DFT results

Task: estimate the r2SCAN+U+rVV10 result for V2Br5Cl [Cm].
Answer: D_calc 4.12 g/cm³ and energy above the convex hull of competing phases 3 meV/atom

Q: What does DFT (r2SCAN) give for PbAu2S2 [P41212]?
A: The average volume per atom is 24.9 Å^3/atom.

Task: estimate the DFT (r2SCAN) result for Ba1 Cu1 Mn1 S3 [#63].
Answer: magnetic moment 0.67 μB/atom

Q: What does r2SCAN+rVV10 give for Hg1 Se4 Sn1 Tl2 [#21]?
A: The magnetic moment is 0.00 μB/atom.

Task: estimate the r2SCAN+rVV10 result for O9 S2 Sb2 [#5].
Answer: magnetic moment 0.00 μB/atom

Q: What does DFT (PBEsol) give for ScUO4 [I41/amd]?
A: The D_calc is 8.43 g/cm³ and the Fermi-level density of states is 0.97 per eV per atom.

Task: estimate the DFT (r2SCAN) result for EuPtCd2 [Cmcm].
Answer: average volume per atom 23.0 Å^3/atom

Task: estimate the DFT (r2SCAN) result for NiMnTe2 [P-3m1].
Answer: magnetic moment 0.75 μB/atom

Q: What does DFT (r2SCAN) give for Al1 Cs1 F6 Hg2 [#131]?
A: The average volume per atom is 17.0 Å^3/atom.

Task: estimate the PBEsol+DMFT at 600 K result for As1 Mn2 Po1 Rb1 [#107] (double counting: following, kelvin: 600).
Answer: magnetic-ion share of the DMFT DOS at the gap edge where that share is smaller (0 if gapless or if a wide band sets the gap) 0.0 %

Q: What does DFT (r2SCAN) give for Ag1 Eu1 H6 Ir1 [#216]?
A: The largest atom-resolved magnetic moment is 6.70 Bohr magnetons, the volume magnetization μ0M is 0.87 T and the E(lowest non-FM order) − E(FM) is 2 meV per magnetic atom.

Q: What does r2SCAN+rVV10 give for Hg1 Si1 Sr1 [#194]?
A: The heat of formation is -0.51 eV per atom.

Task: estimate the r2SCAN+rVV10 result for Ga1 Li4 Mn1 Sb3 [#59].
Answer: average volume per atom 22.1 Å^3/atom

Q: What does DFT (PBE) give for Ca3 Cd1 Pb2 [#164]?
A: The average volume per atom is 29.6 Å^3/atom.

Q: What does PET-OMAD, Reuss's bound at 300 K (on a structure that the potential relaxed and DFT didn't) give for Bi2 Ir1 [#14]?
A: The bulk modulus in the Reuss approximation at room temperature computed with a machine-learned force field is 93 GPa.

Task: estimate the DFT (r2SCAN) result for NaLiO [P-62m].
Answer: magnetic moment 0.00 μB/atom

Task: estimate the DFT (PBE) result for γ-Ta₅Si₃.
Answer: average volume per atom 16.2 Å^3/atom
As measured, Ta5Si3 (I4/mcm) has a volume of 15.76 Å³/atom (diffraction).

Q: What does derived from the RPA on formation and cohesion (on PBEsol's orbitals) give for Li3 N1 [#191]?
A: The RPA formation energy per N atom is -1.72 eV.

Q: What does the Hubbard-I limit (on PBEsol, with multiplets scaled to measurement) give for Br1 O4 Yb3 [#63]?
A: The valence-band-to-4f charge-transfer energy is 3.9 eV and the lanthanide valence in the Hubbard-I approximation is 3.

Task: estimate the hybrid DFT (HSE06) result for Br2 Pd1 [#58].
Answer: computed Eg (direct) 2.22 eV

Task: estimate the DFT (r2SCAN) result for Cs2ThTeO6 [Fm-3m].
Answer: heat of formation -2.25 eV per atom

Q: What does DFT (r2SCAN) give for Co8 Ge1 [#139]?
A: The average volume per atom is 11.1 Å^3/atom.

Task: estimate the DFT (r2SCAN) result for K1 Mo1 Sn3 [#221].
Answer: heat of formation 0.08 eV per atom

Task: estimate the HSE06+D3 result for Cl3 N3 S3 [#160].
Answer: heat of formation 0.25 eV per atom